Within hybrid DFT (HSE06), TaCo (Pm-3m, No. 221) (-3% biaxial strain parallel to (001), zero out-of-plane strain) (remark: not the ground state) is found to have a total magnetic moment per atom of 1.0 Bohr magnetons per atom. Within DFT (r2SCAN), V2MoO8 (Cmm2, No. 35) is found to have an average volume per atom of 13 Å^3/atom. Measurements on V2MoO8 (Cmm2) find a volume of 13.18 Å³/atom (diffraction).